Calculated properties

| crystal | space group | case | theory | remark | calculated direct band gap [eV] | measured |
|---|---|---|---|---|---|---|
| InScS3 | - | sheet | HSEsol | - | 1.660 | - |
| ordered MoS1.5Se0.5 | P3m1, #156 | - | PBE0 | - | 2.477 | - |
| SnPbO3 | Pm-3m, #221 | at the lattice parameters of BaSnO3 | HSE06@PBE | - | 3.136 | unstrained SnPbO3 (Fd-3m): band gap 2.8 eV (powder, UV-vis diffuse reflectance) |
| ZrBaO3 | P4mm, #99 | P = 8 GPa | GW (G₀W₀@PBE) | - | 4.936 | ZrBaO3 (cubic perovskite, Pm-3m) at ambient pressure: smallest direct gap 4.86 eV (UV-visible transmittance) |
| ordered GaSe0.5S0.5 | P-6m2, #187 | - | GW (G₀W₀@PBE) | - | 2.050 | - |
| ordered Cd0.5Hg0.5S | P-4m2, #115 | -1.5% (001) biaxial strain | WC | doubtful: the gap is so narrow that the bands may be crossed or inverted | 0.131 | - |
| ordered InOCl0.5Br0.5 | Pmm2, #25 | - | PBE0@PBE | - | 3.998 | - |
| zincblende AlAs | F-43m, #216 | +0.75% (001) biaxial strain | PBEsol+D3 | - | 1.897 | unstrained AlAs (zincblende, F-43m): smallest direct gap 3.0 eV |
| ordered Ge0.5Si0.5O2 | F-43m, #216 | at the lattice parameters of SnSiO4 | DFT-PBEsol | - | 1.745 | - |
| ordered Hf0.5Zr0.5SSe | - | 2D slab, in-plane εxx = εyy = +3% | HSE06@PBE | - | 2.025 | - |
| GaZn2AgO4 | P2/m, #10 | P = 4 GPa | HSE06@PBE | - | 2.618 | - |
| PbBaPI | Pmm2, #25 | P = 1 GPa | DFT-PBEsol | doubtful: the gap is so narrow that the bands may be crossed or inverted | 0.779 | - |
| HfSSe | P2/m, #10 | - | optB88-vdW | - | 0.807 | - |
| GaYN2 | P3m1, #156 | at the lattice parameters of InGaN2 | DFT-PBEsol | - | 1.886 | - |
| ordered Zr0.25Ti0.75O2 | P-4m2, #115 | +1.5% [110] uniaxial strain | PW91 | - | 2.222 | - |
| ordered Hg0.5Cd0.5Se | P3m1, #156 | at the lattice parameters of HgZnSe2 | PBE0 | - | 1.527 | - |